First-principles data

## manganese zinc cobalt selenide MnZn$_{2}$CoSe$_{4}$ [P$\bar{4}$2m], +1.5% strain applied along the [001] axis
PBEsol+DMFT results
largest long-lived d-shell local moment in the paramagnetic state: 4.688 μ_B
maximum short-time (τ = 0) d-shell moment: 4.720 μ_B

## Cu3BiS4 [I-42m], on the lattice of Cu3SbS4
r2SCAN results
DOS near E$_{F}$ (about ±0.2 eV): 0.553 states/eV per atom

## silver metaborate (AgBO$_{2}$) [Cc]
G0W0+BSE results
binding energy of the first direct exciton: 0.622 eV
refractive index at λ = 589 nm from the Bethe–Salpeter equation: 1.907

## niobium aluminum nitride NbAlN$_{2}$ [P3m1]
MS-PBEl results
calculated E$_{gap}$: 0.00 eV

## CdHg$_{4}$Se$_{2}$Te$_{3}$ [Imm2], +1% (010) biaxial strain, out-of-plane dimension fixed
Stillinger-Weber (force field) results
remark: without LO-TO splitting
highest optical phonon frequency at Γ: 225 1/cm

## Mg$_{4}$OSe$_{7}$ [R3]
LDA results
electron band mass: 0.59 mₑ

## hafnium aluminum boride Hf$_{2}$AlB$_{6}$ [P6/mmm]
MS2 results
formation energy per atom: -0.63 eV atom⁻¹

## sodium tantalum bismuth oxide Na$_{2}$TaBiO$_{6}$ [R3], (10$\bar{1}$0) biaxial strain, ε = -1.6%
HSE06+BSE results
refractive index at λ = 589 nm from the Bethe–Salpeter equation: 2.421

## yttrium hypocarbide (Y$_{2}$C) [Cmcm]
PET-OMAD-S (machine-learned potential) results
total-energy difference E − E_R$\bar{3}$m: 60.64 meV per atom

## Ti2Cr [Cmcm], +2.4% uniaxial strain along [010]
PBEsol results
remark: without LO-TO splitting
highest optical phonon frequency at Γ: 262 1/cm

## scandium yttrium nitride ScY$_{2}$N$_{3}$ [Immm]
PET-OMat-S (machine-learned potential) results
remark: without LO-TO splitting
highest optical phonon frequency at Γ: 513 1/cm

## NbMoRhAl intermetallic [P4mm]
LAK results
DOS near E$_{F}$ (about ±0.2 eV): 0.844 states/eV per atom
average Fermi velocity: 2.962 10⁵ m/s

## Li$_{2}$SSe$_{2}$Sn [Imm2]
rev-vdW-DF2 results
electron band mass: 0.28 mₑ

## Ru$_{2}$Al$_{3}$ intermetallic [I4/mmm], under +3.38% shear between [100] and [001]
PET-MAD-S 1.6 (machine-learned potential) results
elastic strain energy: 5.901 meV per atom
shearing stress (τ): 4.085 GPa

## hafnium vanadium iodide HfVI$_{6}$ [C2/m], (0001) biaxial strain, ε = +1.5%
r2SCAN+D3(BJ) results
longest center-to-vertex distance in the Hf coordination polyhedron: 2.843 angstrom
lattice strain Δd/d$_{0}$ of the (0001) planes: -0.188 %

## BCa$_{3}$N$_{3}$ [P4/mmm]
r2SCAN0 results
mean atomic volume: 14.6 Å3/atom
measured: volume = 14.78 Å³/atom (diffraction)